monoclinic Ag5Au3CuSn2 intermetallic in Cm, monoclinic; r²SCAN (remark: doubtful: the cell and its end members may not have kept one structure); energy of mixing ΔE_mix (reference states: Au8CuSn2 and Ag8CuSn2, both in space group C2/m) 2.306 meV/atom
MgHf2In3 in Cmmm, Al substituting for Mg, 1 in 6; HSE06; density of states within about 0.4 eV of the Fermi energy 0.315 states/eV per atom
rhombohedral sodium scandium sulfide NaScS2(11-20) surface in R-3m, rhombohedral, 3.7 Å thin film; r²SCAN+rVV10; ionization potential (IP) 6.08 eV
barium silver nitride Ba4Ag2N, (010)-oriented slab, around 12 Å in thickness, indices relative to the ordered structure's axes, outermost Ba exchanged for Ca; GAM; density of states within about 0.2 eV of the Fermi energy 0.872 states/eV per atom
monoclinic Cu2ZnSiSe2Te2 in C2, monoclinic; DD-PBE0; theoretical largest spacing between adjacent energy levels near the Fermi level 1.010 eV; theoretical HOMO-LUMO gap 1.010 eV
rhombohedral gadolinium copper oxide GdCuO3 in R-3c, rhombohedral, zinc atom occupying a copper lattice site (ZnCu), site fraction 1/8; PBEsol; density of states within about 0.4 eV of the Fermi energy 0.273 states/eV per atom; spin polarisation in the vicinity of the Fermi level -3.50 %; M_tot per cell 55.3 μ_B; max. atomic spin moment ms 6.860 μ_B
tetragonal lanthanum hydride La2H5 in I41/amd, tetragonal; LDA; density of states within about 0.4 eV of the Fermi energy 0.189 states/eV per atom
tetragonal barium bismuth niobium oxide Ba2BiNbO6 in I4/m, tetragonal; r²SCAN; unit-cell edge length a 6.028 Å; unit-cell edge length c 8.674 Å
ZrTiPd2Cu2Al2 in P-4m2; HISS; density of states within about 0.4 eV of the Fermi energy 0.316 states/eV per atom
BaAu2InBi in I-4m2, (100) surface, 7.0 Å film; HISS+SOC; density of states within about 0.2 eV of the Fermi energy 0.450 states/eV per atom
tetragonal ordered Mg0.5Cd0.5S0.5Te0.5 in P4/mmm, tetragonal; r²SCAN; unit-cell edge length a 4.050 Å; unit-cell edge length c 5.747 Å; density ρ 5.221 g/cc; avg. NN distance rNN 2.864 Å; mean separation ⟨d⟩ between tellurium and its 6 closest neighbors 2.867 Å
Sb2STe2, isolated sheet; HSE06 (remark: doubtful); ionization potential (IP) 5.77 eV
Ba5SSe4 in Immm; HSE06; theoretical band gap Eg 2.85 eV
tetragonal CrGeO4 in I41md, tetragonal; r²SCAN; unit-cell edge length a 6.210 Å; unit-cell edge length c 5.827 Å; density ρ 5.575 g/cc; avg. NN distance rNN 1.876 Å; shortest nearest-neighbor distance 1.873 Å
YNiP2 in I-4m2, Te substituting for P, 1 in 18; optB86b-vdW; density of states within about 0.4 eV of the Fermi energy 0.318 states/eV per atom
monoclinic Ti2Pd3 intermetallic in C2/m, monoclinic, indium atom occupying a titanium lattice site (InTi), site fraction 1/12; optB88-vdW; density of states within about 0.4 eV of the Fermi energy 0.814 states/eV per atom
CdZnS2 in Pm, Se substituting for S (site 4 of 8), 1 in 16; TPSSh; theoretical largest spacing between adjacent energy levels near the Fermi level 2.121 eV; theoretical HOMO-LUMO gap 2.121 eV
beta-ZnMoO4, silver atom occupying a zinc lattice site (AgZn), site fraction 1/4; PBE0-1/3 (remark: doubtful: this method may have relaxed the cell to another structure than the given one); theoretical largest spacing between adjacent energy levels near the Fermi level 3.130 eV; theoretical HOMO-LUMO gap 3.130 eV [measured: undoped ZnMoO4 (P2/c): band gap = 3.17 eV (powder, diffuse reflectance)]
rhombohedral GeBi2Te4 in R-3m, rhombohedral, hafnium atom occupying a bismuth lattice site (HfBi), site fraction 1/8; HSE06 (remark: doubtful: it includes the strain energy of another functional's geometry); ΔE_sub -1.19 eV
La4Sn3 in I-43d, Sb substituting for Sn, 1 in 12; r²SCAN; ΔE_sub -0.95 eV
tetragonal cadmium arsenide CdAs2(001) surface in P41212, tetragonal, 15.4 Å thin film; HSE06; theoretical band gap Eg 1.80 eV [measured: bulk CdAs2 (tetragonal, I4122): band gap = 1.0 eV]
trigonal MgYAl4 intermetallic in P-3m1, trigonal; HSE06; density of states within about 0.4 eV of the Fermi energy 0.387 states/eV per atom
monoclinic Tl2RuCl2Br4(001) surface in C2/m, monoclinic, 11.7 Å thin film; HSE06; ionization potential (IP) 6.55 eV
tetragonal NbAu2Ag intermetallic in P4/mmm, tetragonal, (110) face, 4.1 Å thin film; LDA; theoretical band gap Eg 0.00 eV